DFT results

Formula & Space group & Case & experimental value & Method & Volume [Å³/atom] \\
\hline
Zr6PtIn & Pm-3 & - & - & PET-MAD-S 1.6 (machine-learned potential) & 21.4 \\
MnCo2Ge & Fm-3m & -0.8% uniaxial strain along [111] & - & DFT-PBEsol & 11.2 \\
InGaS$_{3}$ & Cmc2$_{1}$ & -2% strain applied along the [100] axis & - & HSE06+D3(BJ) & 21.3 \\
SnGeAs$_{2}$Se$_{2}$ & Pnna & - & - & PET-OMat-S+D3(BJ) (machine-learned potential) & 27.0 \\
Mg$_{2}$Y$_{2}$LuIn & P-3m1 & -0.75% (0001) biaxial strain & - & DFT-PBEsol & 25.1 \\
SnGe$_{6}$C & Cm & - & - & HISS & 20.5 \\
ordered Mg$_{0.2}$Hg$_{0.8}$Se & I-4m2 & - & - & BLYP+D3(BJ) & 28.1 \\
TiRuAs & P-62m & - & - & DFT-PBEsol & 14.6 \\
CdZn$_{4}$Se$_{4}$Te & Imm2 & - & - & Stillinger-Weber (force field) & 24.8 \\
Ba$_{2}$Ag$_{2}$AsP & P-6m2 & - & - & PET-OMat-S (machine-learned potential) & 27.6 \\
Ta$_{2}$AuAl & P4/mmm & - & - & DFT (LDA) & 16.1 \\
MgCdO2 & R3m & - & - & DFT-PBEsol & 14.0 \\
NOClF$_{4}$ & I4cm & - & - & r2SCAN+D3(BJ)-ATM & 14.0 \\
Ba$_{2}$ZnAl & R3m & - & - & HISS & 42.7 \\
PdSb$_{2}$ & Pnnm & +2.4% strain applied along the [010] axis & unstrained PdSb2 (Pa-3): volume = 22.45 Å³/atom (diffraction) & SCAN & 23.7 \\
NaBeP & P4/nmm & - & - & DFT-r2SCAN & 15.6 \\
InAlSe$_{3}$ & Cc & - & - & r2SCAN+SOC & 27.7 \\
rock-salt TiN & Fm-3m & +2.4% (111) biaxial strain & unstrained TiN (Fm-3m): volume = 9.49 Å³/atom (diffraction) & DFT (LDA) & 9.4 \\
W$_{3}$Rh$_{2}$Pt & P3m1 & - & - & DFT-HSE06 & 15.0 \\
BaHfN$_{2}$ & P4/nmm & - & - & PET-OMat-S (machine-learned potential) & 18.2 \\
NbO & Pm-3m & - & volume = 12.44 Å³/atom (diffraction) & PET-OMAD-S (machine-learned potential) & 12.3 \\
paramontroseite VO$_{2}$ & - & -1.2% (010) biaxial strain & unstrained VO2 (Pnma): volume = 11.21 Å³/atom (diffraction) & DFT-r2SCAN & 10.3 \\
Y$_{4}$ZrTiZn$_{6}$ & C2/m & - & - & SevenNet-l3i5 (machine-learned potential) & 21.0 \\
Cs$_{2}$SnH$_{6}$ & Fm-3m & - & - & DFT-r2SCAN & 19.9 \\
NaO$_{3}$ & P2$_{1}$ & -1% strain applied along the [001] axis & unstrained NaO3 (Imm2): volume = 13.33 Å³/atom (diffraction) & DFT-PBEsol & 13.4 \\
KNaIn$_{2}$I$_{3}$Br & Pm & - & - & DFT-r2SCAN & 39.9 \\
FePt$_{2}$Ni & P4/mmm & +1% (001) biaxial strain & - & HSE03 & 13.9 \\
CuIn$_{2}$Cl$_{4}$ & C2/m & - & - & r2SCAN+rVV10 & 23.9 \\
Rh$_{3}$CoGa$_{2}$ & P2/m & - & - & DFT-HSE06 & 13.4 \\
PtFe$_{3}$ & R-3m & - & PtFe3 (Pm-3m): volume = 14.49 Å³/atom (diffraction) & DFT-r2SCAN & 13.2 \\
TiAl3-type Pd$_{3}$In & - & pressurized to 2.5 GPa & - & AM05 & 15.4 \\
Ca$_{3}$PBr$_{3}$ & Pm-3m & -0.5% strain applied along the [001] axis & - & DFT-PBEsol & 27.8 \\